Task: estimate the vdW-DF-cx result for CHfMo₂N₂ (space group P3m1, no. 156).
Answer: cell volume per atom 10.7 Å³/atom

Task: estimate the PET-MAD-S 1.6 (machine-learned potential) result for AgAlCuPt (space group Pmmm, no. 47) (biaxially strained by -1% in the (001) plane).
Answer: cell volume per atom 14.3 Å³/atom

Q: What does rigid-ion Morse (force field) give for forsterite (Mg2SiO4) (space group Pnma) (-0.75% uniaxial strain along [100])?
A: The cell volume per atom is 10.5 Å³/atom.
In the lab, unstrained Mg2SiO4 (Pnma) shows a volume of 10.36 Å³/atom (295 K, diffraction).

Task: estimate the PET-OMAD-S+D3(BJ) (machine-learned potential) result for CuPt-ordered GaInSb₂ (under 4 GPa).
Answer: cell volume per atom 28.4 Å³/atom

Task: estimate the r²SCAN result for SnC (space group P63mc) (at 4 GPa).
Answer: cell volume per atom 15.6 Å³/atom

Q: What does GGA-PBE give for D019 MoRh₃?
A: The cell volume per atom is 14.3 Å³/atom.
In the lab, MoRh3 (P63/mmc) shows a volume of 14.02 Å³/atom (diffraction).

Task: estimate the revPBE result for BaCaO₆Ti₂ (space group Amm2, no. 38).
Answer: cell volume per atom 13.6 Å³/atom

Task: estimate the MACE-MPA-0 (machine-learned potential) result for Au2PdIn3Sn6 (space group Cm).
Answer: cell volume per atom 26.4 Å³/atom

Q: What does SevenNet-0 (machine-learned potential) give for AlB₂N₄Sc (space group Pm, no. 6)?
A: The cell volume per atom is 8.6 Å³/atom.

Task: estimate the GGA-PBEsol result for SiSn (space group Fm3̄m, no. 225).
Answer: cell volume per atom 21.7 Å³/atom

Task: estimate the PET-OMAD-S (machine-learned potential) result for La₂Sb (space group I4/mmm, no. 139) (biaxially strained by +0.8% in the (001) plane).
Answer: cell volume per atom 32.0 Å³/atom
Experimentally, unstrained La2Sb (I4/mmm) has a volume of 32.32 Å³/atom (diffraction).

Task: estimate the PET-MAD-S 1.6 (machine-learned potential) result for In₃N₇Sc₄ (space group R3̄m, no. 166) (29% unlike-species pairs, R3̄m ordering).
Answer: cell volume per atom 11.8 Å³/atom

Q: What does r²SCAN give for CdPbTe₂ (space group I4/mcm, no. 140) (under 3 GPa)?
A: The cell volume per atom is 28.7 Å³/atom.

Q: What does PET-MAD-S 1.6 (machine-learned potential) give for Ga₂InP₃ (space group Cm, no. 8) (+2.25% uniaxial deformation along [100])?
A: The cell volume per atom is 22.2 Å³/atom.

Task: estimate the GGA-PBE result for MnSSeZn (space group P3m1, no. 156) (biaxially strained by +0.8% in the (0001) plane).
Answer: cell volume per atom 23.2 Å³/atom

Task: estimate the SevenNet-0 (machine-learned potential) result for GeN₂OSi (space group P1, no. 1) (62% unlike-species pairs, P1 ordering).
Answer: cell volume per atom 13.3 Å³/atom

Q: What does MACE-MPA-0 (machine-learned potential) give for AsO₃Pb (space group Fm3̄m, no. 225)?
A: The cell volume per atom is 13.2 Å³/atom.

Q: What does r²SCAN give for AgInO (space group P4̄2m, no. 111)?
A: The cell volume per atom is 20.1 Å³/atom.

Task: estimate the GGA-PBE result for AuGe₂In₂Pt (space group R3̄m, no. 166) (+0.8% uniaxial deformation along [112̄0]).
Answer: cell volume per atom 22.0 Å³/atom

Q: What does PET-OMat-S (machine-learned potential) give for pyrite-type CdS₂?
A: The cell volume per atom is 21.9 Å³/atom.

Q: What does GGA-PBE give for B₄Co₁₁Dy₃ (space group P6/mmm, no. 191)?
A: The cell volume per atom is 11.8 Å³/atom.
Experiment gives B4Co11Dy3 (P6/mmm) a volume of 11.96 Å³/atom (diffraction).

Task: estimate the EAM (force field) result for CoNiPt₂ (space group Cmmm, no. 65) (biaxially strained by -1% in the (010) plane).
Answer: cell volume per atom 12.7 Å³/atom

Q: What does GGA-PBEsol give for CoCu (space group Cmmm, no. 65) (under 10 GPa)?
A: The cell volume per atom is 10.5 Å³/atom.

Task: estimate the GGA-PBE result for GeSn (space group P2, no. 3).
Answer: cell volume per atom 24.5 Å³/atom